Yb5Ge3 (P63/mcm): theory against experiment

Volume: calculated: DFT (r2SCAN) 25.81 Å³/atom | lab: 24.80 Å³/atom (diffraction)